Computed values

Experiment gives AgAlTe2 (I-42d) a band gap of 2.35 eV (chalcopyrite) and a band gap of 2.27 eV (chalcopyrite, direct).
Task: estimate the QSGW with the vertex result for chalcopyrite AgAlTe2.
Answer: E_g (QSGW with vertex corrections) 2.64 eV and minimum direct band gap from QSGW with vertex corrections 2.64 eV

Experiment gives CaF2 (Fm-3m) a band gap of 12.6 eV and a smallest direct gap of 12.1 eV (far-UV reflectance).
Q: What does QSGW with the vertex give for fluorite CaF2?
A: The E_g (QSGW with vertex corrections) is 12.72 eV and the minimum direct band gap from QSGW with vertex corrections is 13.01 eV.

Task: estimate the QSGW with the vertex result for AgHgTeF [Pmma, no. 51].
Answer: E_g (QSGW with vertex corrections) 1.27 eV and minimum direct band gap from QSGW with vertex corrections 1.27 eV

Q: What does QSGW with the vertex give for RbZn4P3 [P4/mmm]?
A: The E_g (QSGW with vertex corrections) is 1.26 eV and the minimum direct band gap from QSGW with vertex corrections is 1.26 eV.

Q: What does QSGW with the vertex give for LiBC [P6_3/mmc, no. 194]?
A: The E_g (QSGW with vertex corrections) is 1.87 eV and the minimum direct band gap from QSGW with vertex corrections is 2.19 eV.

Task: estimate the QSGW with the vertex result for CaH2P2O7 [C2/c, no. 15].
Answer: E_g (QSGW with vertex corrections) 10.64 eV and minimum direct band gap from QSGW with vertex corrections 10.66 eV

As measured, RuSi (P213) has a band gap of 0.26 eV (electrical transport) and a band gap of 0.31 eV (activated resistivity).
Q: What does QSGW with the vertex give for B20 RuSi?
A: The E_g (QSGW with vertex corrections) is 0.36 eV and the minimum direct band gap from QSGW with vertex corrections is 0.47 eV.

Task: estimate the QSGW with the vertex result for AlSiP [R3m, no. 160].
Answer: E_g (QSGW with vertex corrections) 1.97 eV and minimum direct band gap from QSGW with vertex corrections 2.78 eV

Measurements on ZrSe3 (P21/m) find an optical gap of 1.25 eV (ZrSe3 type).
Q: What does QSGW with the vertex give for ZrSe3 [P2_1/m, no. 11]?
A: The E_g (QSGW with vertex corrections) is 1.37 eV and the minimum direct band gap from QSGW with vertex corrections is 1.59 eV.